Computed values

With vdW-DF-C09, we obtain for HfZrBa2O6 [P4/mmm, #123] a mean atomic volume of 15 Å3/atom.

With PET-OMat-S (machine-learned potential), we obtain for Cu2IrReN6 [R-3, #148] a mean atomic volume of 10 Å3/atom.

With SevenNet-0 (machine-learned potential), we obtain for stishovite (silicon dioxide) a mean atomic volume of 8 Å3/atom. Experimentally, it has a volume of 7.76 Å³/atom (diffraction).

Calculations on CrCS [Pmn21] (-1% uniaxial strain along [001]) with PET-MAD-S 1.6 (machine-learned potential) yield a mean atomic volume of 11 Å3/atom.

Calculations on 4H-zinc(II) sulfide [P63mc, #186] with PET-OMat-S (machine-learned potential) yield a mean atomic volume of 20 Å3/atom. In experiments on ZnS (P63mc), the volume is 19.81 Å³/atom (4-layer polytype, diffraction).

With r²SCAN, we obtain for PdMn [P4/mmm] (remark: not the ground state) a mean atomic volume of 15 Å3/atom. As measured, it has a volume of 14.84 Å³/atom (diffraction).

With PBE+D2, we obtain for In2GaSb2As [Imm2] a mean atomic volume of 30 Å3/atom.

With PET-OMAD-S (machine-learned potential), we obtain for GaScY6N8 [P2/m, #10] (+2.4% biaxial strain in the (001) plane) a mean atomic volume of 14 Å3/atom.

Calculations on PtNiPd2Ge4 [Pm, #6] (-0.8% biaxial strain in the (001) plane) with SevenNet-0 (machine-learned potential) yield a mean atomic volume of 16 Å3/atom.

Calculations on Sn4S5Se3 [Cm, #8] (-0.5% biaxial strain in the (001) plane) with PBE yield a mean atomic volume of 26 Å3/atom.

Calculations on ZrCa6O8 [Fm-3m, #225] with PBE yield a mean atomic volume of 15 Å3/atom.

Calculations on AlBiO3 [R3m, #160] (-1% biaxial strain in the (0001) plane) with PET-MAD-S 1.6 (machine-learned potential) yield a mean atomic volume of 11 Å3/atom.

With vdW-DF-C09, we obtain for Cu3Se2 [Cmm2, #35] a mean atomic volume of 17 Å3/atom. In experiments on Cu3Se2 (P-421m), the volume is 17.54 Å³/atom (diffraction).

With PBEsol, we obtain for L12 YAl3 [Pm-3m] a mean atomic volume of 19 Å3/atom.

Calculations on Co4Rh [R-3m, #166] with PBEsol yield a mean atomic volume of 11 Å3/atom.

Calculations on YLuAl2O6 [P-3m1] (-1% biaxial strain in the (10-10) plane) with PBEsol yield a mean atomic volume of 11 Å3/atom.